Ba3Sn2Te6 [R-3c], (11-20) surface by r2SCAN -> surface energy γ 0.27 J m-2
Cu$_{13}$O$_{7}$ [C2/c], (100) face by r2SCAN+U+rVV10 -> workfunction 6.16 eV
PtGa [P2$_{1}$3], (210) face by r2SCAN -> surface energy γ 1.34 J m-2
La$_{15}$Cu$_{16}$PdO$_{48}$ [Cm] by r2SCAN+U (remark: the magnetic order is undecided) -> largest atomic magnetic moment 0.81 μB, magnetization 0.01 T
RuBi$_{2}$ [Pnnm], (101) face by r2SCAN+rVV10 -> surface energy γ 1.11 J m-2
MgAl$_{2}$O$_{4}$ [R$\bar{3}$m] by r2SCAN -> calculated smallest direct gap 3.28 eV
GePSe [Pnna] by r2SCAN+rVV10 -> modulus of rigidity 18 GPa, Young's modulus E 43 GPa
Ti$_{3}$Ge$_{7}$TcSiF$_{32}$ [Cm] by r2SCAN+rVV10 (remark: the magnetic order is undecided) -> largest atomic magnetic moment 3.57 μB, magnetization 0.09 T, energy change from FM to the most stable non-FM ordering 0.0 meV per magnetic atom
NbMo6S8 [P1] by PBEsol -> magnetic moment per atom 0.00 μB/atom
SrPbGaTaO$_{6}$ [R3], (02$\bar{2}$1) face by r2SCAN -> surface energy γ 1.04 J m-2
orthorhombic GdAlO$_{3}$ by r2SCAN -> modulus of rigidity 123 GPa, Young's modulus E 307 GPa [experiment: shear modulus = 120 GPa (perovskite, isotropic aggregate)]
triclinic Sr16Ti6IrNbO32 [P1] by r2SCANh -> formation energy -3.21 eV atom⁻¹
GaZr$_{2}$SiTe$_{2}$ [P$\bar{4}$m2], (001) face by r2SCAN -> workfunction 4.91 eV
B$_{16}$C$_{9}$N$_{13}$ [P$\bar{3}$] by r2SCAN -> atomic volume 9.7 Å³/atom
LiMg$_{4}$RhF$_{12}$ [I4$_{1}$md] by r2SCAN -> formation energy -3.31 eV atom⁻¹
MoSiO$_{5}$ [P2/c] by r2SCAN+U+rVV10 -> magnetic moment per atom 0.00 μB/atom
CaGdLuO$_{4}$ [Pnma] by r2SCAN (remark: the magnetic order is undecided) -> magnetic moment per atom 1.00 μB/atom
hexagonal Ho(OH)$_{3}$ by HSE06 (remark: 4f levels left out) -> calculated energy band gap 5.52 eV
LiTiPt$_{2}$ [Fm$\bar{3}$m] by PBEsol -> magnetic moment per atom 0.00 μB/atom
Ag$_{3}$PdIn$_{2}$(SO$_{4}$)$_{6}$ [P$\bar{1}$] by r2SCANh -> formation energy -1.31 eV atom⁻¹
wurtz-stannite Ag$_{2}$CdGeS$_{4}$ by r2SCAN+rVV10 -> density ρ 4.86 g/cm3, energy above the convex hull of competing phases -9 meV atom⁻¹, energy of cohesion 3.43 eV atom⁻¹ [experiment: density = 4.8334 g/cm³ (orthorhombic, Pmn2_1, X-ray density)]
Mn3Fe8Si5 [Pm-3m] by r2SCAN -> atomic volume 10.6 Å³/atom
NaCa$_{6}$MnW$_{8}$O$_{32}$ [P1], (001) face, on: anion by r2SCAN+U+rVV10 -> H adsorption energy at an anion site -1.25 eV
Mn$_{2}$Ni$_{3}$Ga [P6$_{3}$/mmc], (11$\bar{2}$0) face by r2SCAN -> workfunction 4.04 eV
osbornite (TiN) by r2SCAN -> atomic volume 9.5 Å³/atom [experiment: volume = 9.49 Å³/atom (diffraction)]
Ba$_{2}$O(N$_{3}$)F [C2/c] by r2SCAN+rVV10 -> atomic volume 18.6 Å³/atom
MgBe2Te2Se [P3m1] by r2SCAN+rVV10 -> atomic volume 23.7 Å³/atom
HgZnSbI [Pmma], (001) face by r2SCAN+rVV10 -> ionization potential 5.18 eV
CdBeTe2 [I-42d] by G₀W₀@r2SCAN (with r2SCAN's spin-orbit coupling added) -> calculated direct bandgap E$_{g}$,dir (G0W0 with SOC) 2.75 eV, calculated G0W0+SOC direct–fundamental gap difference 0.00 eV
Ba2Al2GeO3 [R32] by r2SCAN -> atomic volume 20.2 Å³/atom
MoO$_{3}$ [Pcca] by r2SCAN -> magnetic moment per atom 0.00 μB/atom
La3CBi [Pnma], (010) surface by r2SCAN -> workfunction 2.75 eV